tetragonal SnCdO2 (P4/mmm) was studied in PET-OMat-S (machine-learned potential), where its bulk modulus equals 110 GPa. Within EAM (force field), rhombohedral Ni2CoFe (R-3m) is found to have a bulk modulus of 159 GPa. Within PET-OMat-S (machine-learned potential), ScBiFe2O6 (R3) is found to have a bulk modulus of 137 GPa. cubic CuSn2 (Fm-3m) was studied in GGA-PBEsol, where its bulk modulus equals 73 GPa. Within SevenNet-l3i5 (machine-learned potential), SnCSi6 (P-42m) is found to have a bulk modulus of 92 GPa. rhombohedral RbKGe2O3 (R-3m) was studied in MACE-MPA-0 (machine-learned potential), where its bulk modulus equals 30 GPa. cubic Pt (platinum) (Fm-3m) was studied in DFT-LDA, where its bulk modulus equals 302 GPa. When it is measured, the bulk modulus is 278.3 GPa (300 K). Within GGA-PBE, tetragonal ordered InAs0.5Sb0.5 (P-4m2) is found to have a bulk modulus of 42 GPa. Within GGA-PBEsol, trigonal AlGaInP3 (P3m1) (lattice fixed to that of InGaAlAs3) is found to have a bulk modulus of 45 GPa. gamma-titanium aluminide was studied in PET-OMat-S (machine-learned potential), where its bulk modulus equals 110 GPa. As measured, TiAl (γ, P4/mmm) has a bulk modulus of 111 GPa. Within PET-OMat-S (machine-learned potential), monoclinic B5AlN4P2 (Cm) is found to have a bulk modulus of 112 GPa. Within optB86b-vdW, zinc-blende gallium nitride (F-43m) is found to have a bulk modulus of 181 GPa. Experiment gives GaN (P63mc) a bulk modulus of 180 GPa. La2Pd4Ga3Al3 (P6/mmm) was studied in GGA-PBEsol, where its bulk modulus equals 115 GPa. trigonal Al5Ga5C6P2 (P3m1) was studied in MACE-MPA-0 (machine-learned potential), where its bulk modulus equals 128 GPa. tetragonal LaLiSb2O7 (I-4m2) was studied in PET-OMat-S (machine-learned potential), where its bulk modulus equals 70 GPa. Within DFT-LDA, β-gallium selenide is found to have a bulk modulus of 32 GPa. As measured, GaSe (P-6m2) has a bulk modulus of 35.5 GPa (synchrotron X-ray diffraction in a diamond anvil cell). Within SevenNet-l3i5 (machine-learned potential), orthorhombic Pb2Si2CGe3 (Cmm2) is found to have a bulk modulus of 57 GPa. Within PET-OMat-S+D3(BJ) (machine-learned potential), rhombohedral ZnSiN2 (zinc silicon nitride) (R3m) is found to have a bulk modulus of 175 GPa. Within MACE-MPA-0 (machine-learned potential), tetragonal Co2GeSi2 (I4/mmm) is found to have a bulk modulus of 123 GPa. hexagonal Bi2AuAgBa2 (P-6m2) was studied in DFT-LDA, where its bulk modulus equals 47 GPa. hexagonal ordered W0.5Mo0.5Te2 (P-6m2) was studied in rVV10, where its bulk modulus equals 40 GPa. rhombohedral NbZr4N5 (R-3m) was studied in SevenNet-l3i5 (machine-learned potential), where its bulk modulus equals 253 GPa. Within MACE-MPA-0 (machine-learned potential), TaSiC2 (P63mc) is found to have a bulk modulus of 165 GPa. hexagonal CoSi (cobalt monosilicide) (P63/mmc) was studied in GFN1-xTB (tight binding), where its bulk modulus equals 183 GPa. Experiment gives CoSi (P213) a bulk modulus of 207 GPa. Within PET-MAD-S 1.6 (machine-learned potential), orthorhombic Sn (tin) (Cmmm) (remark: doubtful) is found to have a bulk modulus of 44 GPa. When Sn (I41/amd) is measured, the bulk modulus is 53 GPa. MoCoSi (F-43m) was studied in PET-OMat-S (machine-learned potential), where its bulk modulus equals 177 GPa. trigonal GaAl5P6 (P31m) (lattice fixed to that of Al5GaAs6) was studied in PET-MAD-S 1.6 (machine-learned potential), where its bulk modulus equals 53 GPa. Within PET-OMat-S (machine-learned potential), zinc-blende indium phosphide (F-43m) is found to have a bulk modulus of 58 GPa. Measurements on InP (F-43m) find a bulk modulus of 71 GPa (cubic). rhombohedral Cu3FeZr2 (R-3m) was studied in EAM (force field), where its bulk modulus equals 147 GPa. tetragonal In2Ba3O5F2 (I4/mmm) was studied in GGA-PBEsol, where its bulk modulus equals 96 GPa. Within DFT-LDA, Cs2Sn2Cl3Br3 (Cm) is found to have a bulk modulus of 28 GPa. tetragonal ordered PbSn0.5Ge0.5 (P-4m2) was studied in GGA-PBEsol, where its bulk modulus equals 38 GPa.